DFT results

When Pt(CH<sub>3</sub>C(O)CHC(CH<sub>2</sub>)O)* → Pt* + CH<sub>3</sub>C(O)CHC(CH<sub>2</sub>)O* on Pt(111) is calculated with optB88-vdW//rev-vdW-DF2 (remark: this method puts whole depositions too far uphill), the reaction energy (each species adsorbed separately) is 0.63 eV.
We ran optB88-vdW//r2SCAN+rVV10 on the reaction Ru(EtCp)2 → C14H17Ru* + H* (by C-H scission; Ru(EtCp)2 = bis(ethylcyclopentadienyl)ruthenium) at a full inhibitor layer of methanesulfonic acid (bound by MeSO3H → CH3SO3* + ½ H2; 5.7 per nm²) on clean (0001) facet of Ru (A = 1.57 nm² per cell) (remark: not checked against measurements; includes a rearrangement of the surface; the inhibitors move aside, over an unknown barrier) and found that its reaction energy (from the separated reactants to the adsorbed products) is 0.52 eV.
We ran LAK on r2SCAN geometries on an In atom (bonded to 5 O; 2.65 Å from the defect) at interstitial H (charge +1; as a hydroxyl; nearest metals Ga at 2.4 Å, In at 2.7 Å, In at 2.8 Å, Ga at 2.9 Å and Zn at 3.0 Å) in amorphous InGaZnO_x (In/Ga/Zn molar ratio 2/1/1) (remark: such values missed their lab check, which had only other elements; a learned potential made the glass) and found that its quadrupole coupling C_Q of ¹¹⁵In is 234 MHz.
We ran binary-encounter-Bethe (BEB) theory on Hartree-Fock orbitals with an ωB97M-V threshold on gaseous SnH2Br (name: bromodihydridotin) (remark: not checked against measurements) and found that its total electron-impact ionization cross section at 10 eV is 0.218 Å², its total electron-impact ionization cross section at 12 eV is 0.729 Å², its total electron-impact ionization cross section at 15 eV is 2.38 Å², its total electron-impact ionization cross section at 20 eV is 4.80 Å², its total electron-impact ionization cross section at 30 eV is 7.56 Å² and its total electron-impact ionization cross section at 50 eV is 9.08 Å².
We ran ωB97M-V/SMD//B3LYP-D4 on the third intermediate in the aqueous cleavage of the Ge-O bond of GeCl3-OGeH3 (a cluster model of GeO2) by water (3 further explicit waters, in pure water, associative path; at this point: adduct) and found that its Ge-O Wiberg bond order (bond to the leaving group) is 0.45, its intrinsic atomic orbital charge on the central Ge is 1.28 e and its intrinsic atomic orbital charge on the leaving O is -0.78 e.
We ran PBEsol on pseudomorphic V on Ni(100) (remark: the same calculation in r2SCAN+rVV10 missed its lab check on wetting) and found that its energy per atom to add monolayer 1 from the unstrained bulk metal (negative if it wets) is 0.05 eV, its energy per atom to add monolayer 2 from the unstrained bulk metal is -0.21 eV, its energy per atom to add monolayer 3 from the unstrained bulk metal is 0.17 eV, its change in surface energy from the first monolayer, against the bulk metal is 0.13 J/m² and its energy per atom to bury the first monolayer under the substrate's top layer is -0.59 eV.
We ran ωB97M-V//ωB97X-D3(BJ) on gaseous WF3Cl3 (name: trichlorotrifluorotungsten) and found that its Cl 3p share of the orbital emptied by vertical ionization is 99 % and its root-mean-square radius of the orbital emptied by vertical ionization is 2.2 Å.
When the gas-phase reaction ZnEt2(NH2Me) → ZnEt2 + MeNH2 is calculated with ωB97M(2)//PBE0-D3(BJ) (remark: not checked against measurements), the bond dissociation enthalpy at 298 K is 41.5 kJ/mol.
When a freestanding 0.8 nm thick membrane with (0001) surface orientation, made of MoP (P-6m2, No. 187) (conduction along [1-100] at 300 K, 5 layers of atoms, each face ending in molybdenum) is calculated with PBEsol + non-self-consistent spin-orbit coupling on rescaled r2SCAN geometries (remark: not checked against measurements; functionals differ widely on its moments), the ballistic conductance per width (Fermi level shifted by -0.2 eV) is 9.50 G₀/nm, the ballistic conductance per width (Fermi level shifted by -0.1 eV) is 9.72 G₀/nm, the ballistic conductance per width (Fermi level shifted by +0.1 eV) is 9.00 G₀/nm and the ballistic conductance per width (Fermi level shifted by +0.2 eV) is 6.16 G₀/nm.
When Sb substituting for Ga in free-standing monolayer GaTe is calculated with HSE06 (remark: a lower bound, as the guest's own compounds aren't counted; not checked against measurements), the formation energy when neutral (Ga-rich, with Sb from solid Sb) is 1.98 eV and the formation energy when neutral (Te-rich, with Sb from solid Sb) is 1.05 eV.
When a Zn atom (bonded to 5 O; 3.77 Å from the defect) at an O vacancy (charge +2; the missing O was bonded to 2 In and 2 Zn; nearest metals In at 2.2 Å, Zn at 2.3 Å, Zn at 2.4 Å, In at 2.5 Å and In at 3.4 Å) in amorphous InGaZnO_x (In/Ga/Zn molar ratio 4/2/3) is calculated with r²SCAN (remark: such values missed their lab check; a learned potential made the glass; the sign means little, as η is near 1), the quadrupole coupling C_Q of ⁶⁷Zn is -12.7 MHz and the field-gradient asymmetry η is 0.98.
We ran HSE06 on (La,Ga):Hf<sub>0.5</sub>Zr<sub>0.5</sub>O<sub>2</sub>, tetragonal P42/nmc, 6.25% La plus 6.25% Ga cation-site substitution with compensating vacancies on 3.12% of O sites (zero pressure, one Hf<sub>14</sub>Zr<sub>14</sub>La<sub>2</sub>Ga<sub>2</sub>O<sub>62</sub> SQS) (remark: not checked against measurements; the tetragonal cell is distorted, and is tetragonal only on average; the cell is held, and may deform if free) and found that its mean optical permittivity is 4.47.
When an O vacancy (charge +1; the missing O was bonded to 3 In and 1 Zn; nearest metals Zn at 1.7 Å, In at 2.1 Å, In at 2.4 Å, In at 2.7 Å and In at 3.4 Å) in amorphous InGaZnO_x (In/Ga/Zn molar ratio 3/1/2) is calculated with r²SCAN (remark: not checked against measurements; a learned potential made the glass; it may ionize in a larger cell; this form is never the stable one in HSE06), the standard deviation of the whole ESR pattern from In, Ga and H hyperfine splittings is 321.8 mT, the standard deviation of the whole ESR pattern from In, Ga and H hyperfine splittings (without the nucleus that adds most) is 27.4 mT and the participation ratio of the spin (as a share of a cell of about 170 atoms) is 0.059.
When a freestanding ZrO<sub>2</sub> membrane with (101) faces and 8 cation layers, derived from the centrosymmetric Pbcn polymorph (indexing cell 5.0 Å × 5.6 Å × 5.2 Å, H<sub>2</sub>O uptake of 2 per 41 Å² per side) is calculated with r2SCAN on r2SCAN+rVV10 geometries (remark: the same calculation in r2SCAN+rVV10 missed its lab check; the Pbcn crystal isn't quite a minimum; it may have no barrier to the lower form; only metastable), the surface energy (mean of both faces, relative to the crystal and free H2O at 0 K) is 0.19 J/m².
We ran optB88-vdW//rev-vdW-DF2 on CH<sub>3</sub>N(CH<sub>3</sub>)CH<sub>2</sub>C(CH<sub>2</sub>)O(ads) → CH<sub>3</sub>N(CH<sub>2</sub>)CH<sub>2</sub>C(CH<sub>2</sub>)O(ads) + H(ads) on the Cu(111) surface (remark: the same calculation in rev-vdW-DF2 missed its lab check) and found that its activation barrier from the adsorbed reactant is 1.27 eV.
We ran LAK with a full core hole on r2SCAN geometries on the mean spectrum of 8 random O atoms in amorphous InGaZnO4 (defect-free, quenched sample 2, 1 eV broadening, energy scale calibrated to ZnO's measured peak) (remark: such values missed their lab check; a learned potential made the glass) and found that its onset of the O K-edge absorption (where the cross-section reaches 0.25 Mb) is 531.78 eV, its centroid of the O K-edge absorption (over 528 to 548 eV) is 538.32 eV, its peak energy of the O K-edge absorption (1st of 2 peaks) is 533.6 eV and its peak energy of the O K-edge absorption (2nd of 2 peaks) is 537.5 eV.
We ran r²SCAN on the twinned slab bounded by two (111) twin boundaries three interplanar spacings apart in InSb (F-43m, No. 216) (upper and lower faces combined) and found that its expansion normal to the fault is 0.017 Å and its step in an electron's potential energy across the fault (going towards the cation face) is 0.000 eV.
When the band of the antisymmetric N-C stretch of CH3 bonded to N (mixed with the rock of CH3 bonded to N; the higher in wavenumber of 2 such; one mode per cell) at the reacting site before the step O-Hf(C5H5)(NMe2)2* → O-HfH(C5H5)(NMe2)* + MeN=CH2 (earlier: HfCp(NMe2)3 binds at O-H and loses NMe2 as HNMe2) on α-cristobalite SiO2(101) with 4.9 single silanols per nm² (1.6 nm² cell) is calculated with rev-vdW-DF2 (remark: such values missed their lab check in r2SCAN+rVV10), the harmonic wavenumber is 1149 cm-1.
When Ta(NH<sub>3</sub>)Br<sub>3</sub>(ads) → Ta(NH<sub>3</sub>)Br<sub>2</sub>(ads) + Br(ads) on ε-TaN(10-11) (N termination) is calculated with r2SCAN+rVV10//rev-vdW-DF2 (remark: the same calculation in rev-vdW-DF2 missed its lab check), the activation barrier from the adsorbed reactant is 0.20 eV.
We ran transition-state theory on HSE06-D3(BJ)//r2SCAN+rVV10 with a ωB97M-V cluster correction on the reaction CH3* + H* → CH4(g) (recombinative desorption) at two bonded surface atoms (Ge-CH3 and Sn-H) on otherwise H-covered Ge(110) (1.36 nm² cell) (remark: r2SCAN+rVV10 missed its lab check on barriers; a higher saddle may lie on the way; the surface rearranged as it relaxed) and found that its log10 of the rate constant of crossing the barrier in s⁻¹ (300 °C) is -7.5, its log10 of the rate constant of crossing the barrier in s⁻¹ (400 °C) is -4.4 and its log10 of the rate constant of crossing the barrier in s⁻¹ (500 °C) is -2.0.
When V_O defect in amorphous In-Ga-Zn oxide, In/Ga/Zn = 2/3/1 (N = 174 atoms, sample 6) is calculated with r2SCAN + transition-state theory (remark: a learned potential made the glass; not checked against measurements; a lower path may be missing), the log10 of the defect's diffusivity in cm²/s (at 100 °C, Fermi level at the conduction band minimum, with trapping at charge 0) is -27.2, the log10 of the defect's diffusivity in cm²/s (at 200 °C, Fermi level at the conduction band minimum, with trapping at charge 0) is -21.6, the log10 of the defect's diffusivity in cm²/s (at 300 °C, Fermi level at the conduction band minimum, with trapping at charge 0) is -18.0 and the log10 of the defect's diffusivity in cm²/s (at 400 °C, Fermi level at the conduction band minimum, with trapping at charge 0) is -15.4.
We ran r2SCAN ΔSCF on r2SCAN+rVV10 geometries on a C atom (in CO; bonded to O, and to N and Si of the surface) of reacted CO (turned into CH2NO (with NH2 from the slab, on Si)) on NH<sub>2</sub>/H-terminated Si(100)-(2×1) (one of each per dimer, all NH<sub>2</sub> on the same side of the dimer row) (surface coverage 0.85 nm⁻²) (remark: other products may be lower; less sure, as electrons probably drifted into a level that the hole pulls down) and found that its core-level C 1s binding energy (from the vacuum level of the adsorbate-free surface, calibrated to one measured line) is 291.01 eV.
When a Ta atom (bonded to 5 Cl, and to 2 Ni and Si of the surface) of intact adsorbed TaCl5 on bare (010) surface of NiSi (space group Pnma, b < a and b < c) (surface coverage 0.89 nm⁻²) is calculated with r2SCAN on r2SCAN+rVV10 geometries (remark: the thin slab distorts; the surface is metastable, as it has a lower form; at best metastable, as a reacted form is lower), the Bader charge of Ta (ground state) is 2.19 e, the Bader charge of Ta (with the core hole, counting its charge) is 1.66 e and the adsorbate's gain of Bader electrons with the core hole (which overstates the charge transfer) is 1.27.
We ran PBEsol on the B interstitial at the Σ9 [1-10](114) symmetrical tilt boundary in bcc Mo (36-site bicrystal (narrowest width 4.5 Å, GBs 14 Å apart) with one B per 0.21 nm² of GB, stretched normal to the GB plane at 0 K with the lateral cell vectors frozen) (remark: not checked against measurements) and found that its change in the ideal tensile strength from the clean boundary's is 41.5 %.
When an N atom (bonded to H, C and N) of gaseous benzotriazole (free molecule) is calculated with r2SCAN on r2SCAN+rVV10 geometries, the Bader charge of N (ground state) is -0.89 e and the Bader charge of N (with the core hole, counting its charge) is -0.93 e.
We ran rev-vdW-DF2//r2SCAN+rVV10 on the reaction HBr(g) → HBr(surface, split or whole) on MgO(100) slab with 2.8 HBr per nm² adsorbed on its originally bare surface (surface area of 1.41 nm² per cell) (remark: not checked against measurements; a rebuilt layer, which a real surface needn't reach) and found that its mean reaction energy (from zero up to this coverage) is -1.23 eV and its mean reaction energy (from 0.7 per nm² up to this coverage) is -1.22 eV.
We ran PBE0-D3(BJ)//ωB97X-D3(BJ) on the gas-phase dissociative ionization e⁻ + GeF4(OH2) → GeF3(OH2)⁺ + F + 2 e⁻ (remark: not checked against measurements) and found that its thermochemical threshold energy at 0 K is 12.78 eV.
We ran RPBE//rev-vdW-DF2 on CH<sub>3</sub>NH<sub>2</sub>* dissociation into CH<sub>3</sub>* and NH<sub>2</sub>* on the Al/Sc-terminated Al<sub>3</sub>Sc(111) surface (remark: not checked against measurements) and found that its reaction energy (each species adsorbed separately) is -0.37 eV.
When Al lattice sites left vacant at random in AlCu (C2/m, No. 12) (concentration 12% on the aluminum sublattice, 6.0 per 100 sites overall) is calculated with r2SCAN on PBEsol geometries, the rough share of the projected density of states at the Fermi level (on Al) is 24 % and the rough share of the projected density of states at the Fermi level (on Cu) is 76 %.
When PbRh (P6/mmm, No. 191) is calculated with RPBE (remark: the lattice has imaginary phonons at 295 K in one or more functionals), the lattice constant a is 5.7999 Å and the lattice constant c is 4.5582 Å. Measurements on it find a = 5.678, c = 4.428 Å (diffraction).
We ran DLPNO-CCSD(T)/CBS//B3LYP-D4 plus ωB97M-V/SMD solvation on aqueous Si–H hydrolysis on silicon with HF as promoter (cluster model: Si(SiH<sub>3</sub>)<sub>3</sub>-H) (3 extra explicit H2O, [etchant] = 1 M, direct, adduct-free alternative to the lowest pathway found) (remark: this method missed its lab check) and found that its Gibbs energy barrier at 25 °C (largest rise from the reactants or any minimum reached first) is 169.7 kJ/mol.
We ran PBE0-D3(BJ) on gaseous [MoEt5]2 (remark: a ground state's spin is unsure) and found that its dipole moment is 0.38 D, its HOMO energy is -5.39 eV, its calculated HOMO-LUMO gap is 4.18 eV, its zero-point energy is 1701.9 kJ/mol, its standard entropy at 298 K is 931 J/(mol K) and its harmonic wavenumber of the strongest infrared band is 3026 cm-1.